## MgAg₂SnTe₄ (magnesium silver tin telluride) (space group I4̄, tetragonal), +2.4% uniaxial strain along [100]
r2SCAN meta-GGA results
elastic strain energy: 1.376 meV/atom
uniaxial tensile stress (negative in compression): 0.561 GPa

## InAl₂As₂P (space group Pm, monoclinic)
DFT (PBEsol) results
volume per atom: 23.6 Å3/atom

## Bi₂O₂Se (space group I4/mmm, tetragonal), +2% biaxial strain in the (100) plane
HSE06 hybrid DFT results
unit-cell edge length c: 12.49 Å
mass density: 9.307 g cm⁻³
average nearest-neighbor distance: 2.505 Å
min. O–1NN distance: 2.301 Å
distance from O to its farthest first-shell neighbor: 2.334 Å
out-of-plane strain normal to (100): -1.357 %
measured: unstrained Bi2O2Se (I4/mmm): a = 3.886, c = 12.207 Å (high-resolution X-ray diffraction)

## Pb3Ge2Se2Te3 (space group Imm2), on the lattice of Pb3Sn2Se2Te3
r2SCAN meta-GGA results
lowest ω_opt(Γ) (< 0 if imaginary): -120.4 cm^-1

## SrSeO₄ (space group I4₁/a, tetragonal), -2.25% biaxial strain in the (001) plane, other dimensions held
HSE06 hybrid DFT results
theoretical direct band gap: 6.117 eV

## Sc-Ni-Zn compound Sc₃Ni₂Zn (space group P4/mmm, tetragonal)
PBEsol+DMFT results
theoretical E_gap: 0.00 eV

## Zr-Al compound ZrAl₂ (space group P6/mmm, hexagonal), -3% uniaxial strain along [1-100]
DFT (PBEsol) results
lowest ω_opt(Γ) (< 0 if imaginary): 138.7 cm^-1

## BaNi2Sn2O7 (space group I4/mmm)
optPBE-vdW results
remark: not the ground state
volume per atom: 12.7 Å3/atom